DFT results

At the GGA-PBE level, C₃NNb₄ (Pm3̄m) shows a density of states within about 0.2 eV of the Fermi level of 0.367 states/eV per atom.
According to PET-OMat-S (machine-learned potential), InO₄V (Cmmm) has a volume of 12 Å³/atom. Experimentally, InO4V (Cmcm) has a volume of 13.53 Å³/atom (diffraction).
At the GFN1-xTB (tight binding) level, Nb₂S₃Se₅W₂ (P3m1) shows a calculated band gap of 0.0 eV.
According to GGA-PBEsol, Zn7S4Se3 (R3m) (R3m order with 29% unlike pairs) has a density of 4.764 g/cm³, a mean distance to the nearest neighbour of 2.347 Å and a lattice constant a of 3.868 Å.
According to GW (G₀W₀@PBE), GaInN2 (P3m1) has a calculated band gap of 1.0 eV. In experiments on In0.5Ga0.5N (alloy, wurtzite, P63mc), the band gap is 1.75 eV (film, 295 K, optical absorption).
At the GGA-PBE level, NiRu (P4/mmm) shows a volume of 12 Å³/atom.
At the MACE-MPA-0 (machine-learned potential) level, NbRh (P4/mmm) shows a volume of 16 Å³/atom. Measurements on it find a volume of 15.38 Å³/atom (diffraction).
At the GGA-PBE level, TiW₄ (C2/m) (-2.25% axial strain along [010] at fixed cross-section) shows a mean distance to the nearest neighbour of 2.695 Å, a shortest distance from Ti to its first shell of neighbours of 2.716 Å and a longest distance from Ti to its first shell of neighbours of 2.775 Å.
According to GFN1-xTB (tight binding), SiGe (P63mc) (-4.5% biaxial strain in the (11-20) plane) has an energy relative to the unstrained cell of 40.13 meV/atom and a mean in-plane stress, positive in tension of -5.739 GPa.
At the PET-MAD-S 1.6 (machine-learned potential) level, CaPt₁₀Sr (P6/mmm) shows an elastic constant C44 of 74.23 GPa, a Poisson's ratio (Hill average) of 0.304, a longitudinal speed of sound in a polycrystal of 4.131 km/s, a transverse speed of sound in a polycrystal of 2.192 km/s and an elastic Debye temperature of 276.2 K.
According to vdW-DF, Hg₄SSeTe₂ (Cm) has a mean electron effective mass of 0.49 m_e.
At the DFT-LDA level, Ge₂LaNi₂ (I4/mmm) (+0.5% strain applied along the [001] axis) shows a calculated band gap of 0.0 eV. When unstrained Ge2LaNi2 (I4/mmm) is measured, the band gap is 0 eV (a metal, no gap).